Simulation summary

We ran G₀W₀@r²SCAN on AgZn$_{2}$AlTe$_{4}$ (I-42m, #121) (against: ZnTe) and found that its calculated G₀W₀ quasiparticle band gap is 2.31 eV.

We ran G₀W₀@r²SCAN on tetragonal BaWO$_{4}$ and found that its calculated G₀W₀ quasiparticle band gap is 7.33 eV.

We ran G₀W₀@r²SCAN on La3Si6N11 (P4bm) and found that its calculated G₀W₀ quasiparticle band gap is 4.99 eV.

Experimentally, CaSnO3 (R-3) has a band gap of 4.4 eV (powder, optical absorption). When ilmenite-type CaSnO$_{3}$ is calculated with G₀W₀@r²SCAN, the calculated G₀W₀ quasiparticle band gap is 5.47 eV.